Ba2AlSbO6 (P4/mmm), neutral O vacancy (next to 2 Sb), 30-atom cell
functional: HSE06 hybrid DFT
calculated widest gap in the density of states around EF: 0.516 eV
calculated energy of the lowest unoccupied state relative to the highest occupied state: 0.516 eV

LaTaO4 (Cmc21), P substituting for O (site 1 of 4), 6.25% P
functional: DFT (PBEsol)
calculated widest gap in the density of states around EF: 1.578 eV
calculated energy of the lowest unoccupied state relative to the highest occupied state: 0.486 eV

3C-SiC (F-43m), neutral C vacancy, 54-atom cell
functional: DFT-LDA
calculated widest gap in the density of states around EF: 1.435 eV
calculated energy of the lowest unoccupied state relative to the highest occupied state: 0.000 eV
experiment: undoped SiC (3C, F-43m): band gap = 2.2 eV (298 K)

MoSSe (Cm), point defect As_{S} (site 4 of 4), 1/8 substitution
functional: PBE+D3(BJ)
calculated widest gap in the density of states around EF: 0.447 eV
calculated energy of the lowest unoccupied state relative to the highest occupied state: 0.000 eV
experiment: MoSSe (P3m1): optical gap = 1.68 eV (film, 1 layer, photoluminescence)

Mn3O4 (trimanganese tetraoxide) (I41/amd), point defect S_{O}, 1/16 substitution
functional: HSE06 hybrid DFT
remark: not the ground state
calculated widest gap in the density of states around EF: 1.599 eV
calculated energy of the lowest unoccupied state relative to the highest occupied state: 1.599 eV
cell spin magnetic moment: 52 μB
largest atomic spin magnetic moment: 4.100 μB

LuTlSe2 (R-3m), point defect P_{Se}, 12.5% P doping
functional: r2SCAN meta-GGA
calculated widest gap in the density of states around EF: 1.036 eV
calculated energy of the lowest unoccupied state relative to the highest occupied state: 0.000 eV

K3BiO3 (P213)
functional: HSE06@PBE
calculated widest gap in the density of states around EF: 4.514 eV
calculated energy of the lowest unoccupied state relative to the highest occupied state: 4.514 eV

Bi2Al4O9 (Pbam)
functional: DFT (PBEsol)
calculated widest gap in the density of states around EF: 2.679 eV
calculated energy of the lowest unoccupied state relative to the highest occupied state: 2.679 eV

ordered In0.25Ga0.25Al0.5P (P-42m), neutral point defect Li_{i}, simulation box of 32 atoms
functional: DFT (PBE)
calculated widest gap in the density of states around EF: 1.454 eV
calculated energy of the lowest unoccupied state relative to the highest occupied state: 0.000 eV

ordered CdS0.5Se0.5 (R3m), neutral point defect S_{i}, simulation box of 28 atoms
functional: HSE06@PBE
calculated widest gap in the density of states around EF: 1.661 eV
calculated energy of the lowest unoccupied state relative to the highest occupied state: 1.661 eV

Mg3Zn3S2Se4 (P-4m2)
functional: HSEsol
calculated widest gap in the density of states around EF: 2.963 eV
calculated energy of the lowest unoccupied state relative to the highest occupied state: 2.963 eV

In2Ga3AlP6 (P1), neutral point defect v_{In} (site 1 of 2), simulation box of 24 atoms
functional: DFT (PBE)
calculated widest gap in the density of states around EF: 0.797 eV
calculated energy of the lowest unoccupied state relative to the highest occupied state: 0.000 eV

OsRuAs4 (P2/m), neutral point defect v_{As} (next to 1 As, 2 Os and 1 Ru), simulation box of 24 atoms
functional: B3LYP
calculated widest gap in the density of states around EF: 0.566 eV
calculated energy of the lowest unoccupied state relative to the highest occupied state: 0.000 eV

ordered Mg0.5Cd0.25Zn0.25O (P3m1), neutral point defect Zn_{i}, simulation box of 32 atoms
functional: r2SCAN meta-GGA
calculated widest gap in the density of states around EF: 0.691 eV
calculated energy of the lowest unoccupied state relative to the highest occupied state: 0.691 eV

TiGeO4 (C2/c), V substituting for Ti, 1 in 4
functional: PBE0
remark: doubtful
calculated widest gap in the density of states around EF: 3.684 eV

Ba2ZrSnO6 (P4/mmm), neutral point defect Sn_{i}, simulation box of 30 atoms
functional: r²SCAN+D3(BJ)
calculated widest gap in the density of states around EF: 2.214 eV
calculated energy of the lowest unoccupied state relative to the highest occupied state: 0.576 eV
experiment: undoped BaZr0.5Sn0.5O3 (alloy, Pm-3m): band gap = 4.2 eV (UV-vis diffuse reflectance at room temperature)